First-principles data

[hybrid DFT (HSE06)] TiRuCu2 in #123: calculated energy band gap = 0.00 eV
[BEEF-vdW] Ta2W3CN4 in #187: density of states within about 0.2 eV of the Fermi energy = 0.408 states/eV per atom
[PET-OMat-S (machine-learned potential)] CdZnGe2Bi4 in I-4 (remark: without LO-TO splitting): highest phonon wavenumber at q = 0 (without LO–TO splitting) = 178 cm⁻¹
[DFT-PBEsol] In4PSb3 in #156, on the lattice of In4AsSb3 (remark: without LO-TO splitting): highest phonon wavenumber at q = 0 (without LO–TO splitting) = 284 cm⁻¹
[DFT (LDA)] RuAl7 in Fmmm: average volume per atom = 14.7 A^3/atom
[HSE06+D3] BiSBr (bismuth sulfide bromide) in #11, -1.6% biaxial strain in the (100) plane (remark: without LO-TO splitting): highest phonon wavenumber at q = 0 (without LO–TO splitting) = 272 cm⁻¹ [measured: unstrained BiSBr (Pnma): highest zone-centre phonon 286.7 cm⁻¹ (Raman spectroscopy)]
[PBE0] Zn2GeSiSb4 in #82: calculated energy band gap = 1.28 eV
[DFT-PBEsol] Sc2S2Te in Immm, +4.5% biaxial strain in the (100) plane, other dimensions held (remark: doubtful): static ε_r = 24.9
[DFT (r2SCAN)] hexagonal hafnium diboride, +3% uniaxial strain along [11-20] (remark: without LO-TO splitting): highest phonon wavenumber at q = 0 (without LO–TO splitting) = 799 cm⁻¹
[DFT (LDA)] TiAl (titanium monoaluminide) in #123, on the lattice of MnAl (remark: without LO-TO splitting): highest phonon wavenumber at q = 0 (without LO–TO splitting) = 460 cm⁻¹
[DFT (r2SCAN)] Na2Li2Cd2Se3S in C2: calculated density = 3.898 g/cm3, mean nearest-neighbour distance = 2.725 angstrom, a = 5.882 angstrom, unit-cell edge length b = 13.63 angstrom, cell parameter along the c axis = 5.885 angstrom, interaxial angle β in the conventional cell = 90.02 °
[PET-OMAD-S (machine-learned potential)] Rb2HfCl4Br2 in #87: average volume per atom = 30.5 A^3/atom